Calculated properties

Crystal	Space group	Case	Functional	Result	measured
hexagonal TaNbN2 (tantalum niobium nitride)	P-6	(0001) biaxial strain, ε = -2.4%	PBEsol	a 5.066 Å; length of lattice vector c 5.866 Å; density 11.53 g cm⁻³; average nearest-neighbour interatomic distance 2.048 Å; shortest Ta–neighbor distance in the first coordination shell 2.003 Å; longest Ta–neighbour distance in the first coordination sphere 2.133 Å	-
rhombohedral Ga2AlN3 (gallium aluminum nitride)	R3	-	PBE	a 5.520 Å; length of lattice vector c 15.53 Å; density 5.067 g cm⁻³; average nearest-neighbour interatomic distance 1.930 Å; shortest Ga–neighbor distance in the first coordination shell 1.952 Å; longest Ga–neighbour distance in the first coordination sphere 1.981 Å	-
monoclinic SiO2	Cc	-	PBEsol	a 5.087 Å; b 8.728 Å; length of lattice vector c 8.379 Å; density 2.146 g cm⁻³; average nearest-neighbour interatomic distance 1.616 Å; lattice angle β of the conventional cell 91.56 deg	a = 18.49, b = 4.991 Å (single crystal, single-crystal X-ray diffraction, on the paper's own axes), density = 2.27 g/cm³ (tridymite (monoclinic))
MgPbZr2S6	Pmm2	-	PBEsol	a 4.325 Å; b 9.963 Å; length of lattice vector c 6.291 Å; density 3.714 g cm⁻³; average nearest-neighbour interatomic distance 2.437 Å; shortest Zr–neighbor distance in the first coordination shell 2.318 Å	-
monoclinic VSO3F	P21/c	-	PBE+U	a 5.022 Å; b 5.366 Å; length of lattice vector c 12.12 Å; lattice angle β of the conventional cell 104.5 deg	-
monoclinic SnWO5 (tin tungsten oxide)	Pm	(001) biaxial strain, ε = +1.5%	PBEsol	a 3.852 Å; b 3.835 Å; length of lattice vector c 6.758 Å; density 6.474 g cm⁻³; average nearest-neighbour interatomic distance 1.900 Å; shortest Sn–neighbor distance in the first coordination shell 1.950 Å	-
monoclinic SnSiO4	P21	(010) biaxial strain, ε = -1.5%	PBEsol	a 5.250 Å; b 4.253 Å; length of lattice vector c 7.690 Å; density 4.077 g cm⁻³; average nearest-neighbour interatomic distance 1.743 Å; shortest Si–neighbor distance in the first coordination shell 1.623 Å	-
trigonal InGa3Al2N6 (indium gallium aluminum nitride)	P3m1	-	PBEsol	a 3.210 Å; length of lattice vector c 15.74 Å; density 5.461 g cm⁻³; average nearest-neighbour interatomic distance 1.937 Å; shortest N–neighbor distance in the first coordination shell 1.871 Å; longest N–neighbour distance in the first coordination sphere 2.173 Å	-
cubic BN	-	-	PBEsol	a 3.608 Å; density 3.510 g cm⁻³; average nearest-neighbour interatomic distance 1.562 Å	a = 3.615 Å (zinc blende, high-pressure form), density = 3480 kg/m³ (cubic (β))
orthorhombic NbMoO5 (niobium molybdenum oxide)	Amm2	(010) biaxial strain, ε = +2%	PBEsol	a 3.871 Å; b 3.786 Å; length of lattice vector c 13.12 Å; density 4.643 g cm⁻³; average nearest-neighbour interatomic distance 1.903 Å; shortest O–neighbor distance in the first coordination shell 1.815 Å	-
tetragonal Li2TiMoO6 (lithium titanium molybdenum oxide)	P4/mmm	at p = 10 GPa	PBE	a 3.790 Å; length of lattice vector c 7.596 Å; density 3.861 g cm⁻³; average nearest-neighbour interatomic distance 1.962 Å; shortest Li–neighbor distance in the first coordination shell 2.282 Å; longest Li–neighbour distance in the first coordination sphere 2.282 Å	-
cubic CuZnAs (copper zinc arsenide)	F-43m	-	PBEsol	a 5.814 Å; density 6.888 g cm⁻³; average nearest-neighbour interatomic distance 2.518 Å; shortest As–neighbor distance in the first coordination shell 2.518 Å; longest As–neighbour distance in the first coordination sphere 2.518 Å	a = 5.872 Å (cubic)
trigonal Mg2Zn4SSe5	P3m1	-	PBE	a 4.071 Å; length of lattice vector c 20.12 Å; density 4.238 g cm⁻³; average nearest-neighbour interatomic distance 2.476 Å; shortest Mg–neighbor distance in the first coordination shell 2.538 Å; longest Mg–neighbour distance in the first coordination sphere 2.603 Å	-
Cs3FeO3	P21/c	-	PBE+U	a 7.460 Å; b 12.33 Å; length of lattice vector c 7.955 Å; lattice angle β of the conventional cell 106.1 deg	-
trigonal Mg4V2O9 (magnesium vanadium oxide)	P-3c1	-	PBE+U	a 5.084 Å; length of lattice vector c 13.79 Å	-
BiTaSe4 (bismuth tantalum selenide)	-	2D sheet	PBE	a 3.638 Å; b 6.869 Å; average nearest-neighbour interatomic distance 2.639 Å; thickness between the outermost atoms 3.469 Å; shortest Ta–neighbor distance in the first coordination shell 2.506 Å; longest Ta–neighbour distance in the first coordination sphere 2.675 Å	-
orthorhombic PbAl2HfO6 (lead aluminum hafnium oxide)	Imm2	(010) biaxial strain, ε = -1%	PBE	a 5.395 Å; b 7.602 Å; length of lattice vector c 5.233 Å; density 8.289 g cm⁻³; average nearest-neighbour interatomic distance 1.972 Å; shortest O–neighbor distance in the first coordination shell 1.863 Å	-
rhombohedral La-Nd-Bi compound LaNdBi2	R-3m	(0001) biaxial strain, ε = -1.5%	PBE	a 4.593 Å; length of lattice vector c 23.35 Å; density 8.186 g cm⁻³; average nearest-neighbour interatomic distance 3.279 Å; shortest La–neighbor distance in the first coordination shell 3.309 Å; longest La–neighbour distance in the first coordination sphere 3.309 Å	-
orthorhombic NbP (niobium phosphide)	Pnma	(100) biaxial strain, ε = +1.2%	PBEsol	a 5.894 Å; b 3.335 Å; length of lattice vector c 6.526 Å; density 6.413 g cm⁻³; average nearest-neighbour interatomic distance 2.486 Å; shortest Nb–neighbor distance in the first coordination shell 2.486 Å	unstrained NbP (I41md): density = 6.504 g/cm³ (X-ray)
α-GaAsO4	-	(11-20) biaxial strain, ε = -1.5%	PBE	a 5.074 Å; length of lattice vector c 11.48 Å; density 4.005 g cm⁻³; average nearest-neighbour interatomic distance 1.739 Å; shortest As–neighbor distance in the first coordination shell 1.714 Å; longest As–neighbour distance in the first coordination sphere 1.718 Å	unstrained GaAsO4 (hexagonal, P3121): density = 4.2 g/cm³ (calculated from X-ray cell); unstrained GaAsO4 (low quartz type, P3121): a = 5 Å
trigonal WMo2ReS8 (tungsten molybdenum rhenium sulfide)	P3m1	-	PBE+D3(BJ)	a 3.149 Å; length of lattice vector c 24.01 Å; density 6.592 g cm⁻³; average nearest-neighbour interatomic distance 2.400 Å; shortest W–neighbor distance in the first coordination shell 2.407 Å; longest W–neighbour distance in the first coordination sphere 2.408 Å	-
hexagonal TaWS4 (tantalum tungsten sulfide)	P-6m2	-	rVV10	a 3.289 Å; length of lattice vector c 12.37 Å; density 7.066 g cm⁻³; average nearest-neighbour interatomic distance 2.469 Å	-
rhombohedral TiTaC2 (titanium tantalum carbide)	R-3m	(0001) biaxial strain, ε = -0.5%	PBEsol	a 3.081 Å; length of lattice vector c 15.17 Å; density 10.10 g cm⁻³; average nearest-neighbour interatomic distance 2.175 Å; shortest Ti–neighbor distance in the first coordination shell 2.168 Å; longest Ti–neighbour distance in the first coordination sphere 2.168 Å	-
Mn2GaAlGe2	P4mm	-0.8% biaxial strain in the (110) plane	PBEsol	a 3.872 Å; length of lattice vector c 5.746 Å; density 6.782 g cm⁻³; average nearest-neighbour interatomic distance 2.491 Å; shortest Ge–neighbor distance in the first coordination shell 2.485 Å; longest Ge–neighbour distance in the first coordination sphere 2.759 Å	-
orthorhombic Pb2ZrTiO6 (lead zirconium titanium oxide)	Pmm2	(001) biaxial strain, ε = +3.6%	PBE	a 4.170 Å; b 8.257 Å; length of lattice vector c 4.213 Å; density 7.434 g cm⁻³; average nearest-neighbour interatomic distance 2.062 Å; shortest Pb–neighbor distance in the first coordination shell 2.481 Å	-
monoclinic Sc3InAl2N6 (scandium indium aluminum nitride)	C2	uniaxial [001] strain of -3%	r2SCAN	a 5.382 Å; b 9.365 Å; length of lattice vector c 5.244 Å; density 5.137 g cm⁻³; average nearest-neighbour interatomic distance 2.103 Å; shortest Al–neighbor distance in the first coordination shell 2.025 Å	-
ScNbGe2	Pmn21	+0.75% biaxial strain in the (100) plane	PBE	a 3.777 Å; b 7.121 Å; length of lattice vector c 5.331 Å; density 6.557 g cm⁻³; average nearest-neighbour interatomic distance 2.648 Å; shortest Sc–neighbor distance in the first coordination shell 2.704 Å	-
tetragonal HfNb2N3 (hafnium niobium nitride)	I4/mmm	-	r2SCAN	a 3.134 Å; length of lattice vector c 13.57 Å; density 10.12 g cm⁻³; average nearest-neighbour interatomic distance 2.179 Å	-
Ba2NbTiO6	P4/mmm	-	PBEsol	a 4.034 Å; length of lattice vector c 8.056 Å; density 6.478 g cm⁻³; average nearest-neighbour interatomic distance 2.170 Å	-
orthorhombic In4TeSe2S	Fmm2	-	LDA	a 6.668 Å; b 11.19 Å; length of lattice vector c 11.17 Å; density 6.188 g cm⁻³; average nearest-neighbour interatomic distance 2.761 Å; shortest Te–neighbor distance in the first coordination shell 2.791 Å	-
trigonal WMoSe2Te2	P3m1	(0001) biaxial strain, ε = +2.25%	rVV10	a 3.551 Å; length of lattice vector c 27.11 Å; density 7.772 g cm⁻³; average nearest-neighbour interatomic distance 2.674 Å; shortest Mo–neighbor distance in the first coordination shell 2.617 Å; longest Mo–neighbour distance in the first coordination sphere 2.756 Å	-
orthorhombic CoNi3B2 (cobalt nickel boride)	Fmm2	(001) biaxial strain, ε = -0.75%	PBE	a 4.204 Å; b 6.985 Å; length of lattice vector c 7.085 Å; density 8.194 g cm⁻³; average nearest-neighbour interatomic distance 2.116 Å; shortest B–neighbor distance in the first coordination shell 2.102 Å	-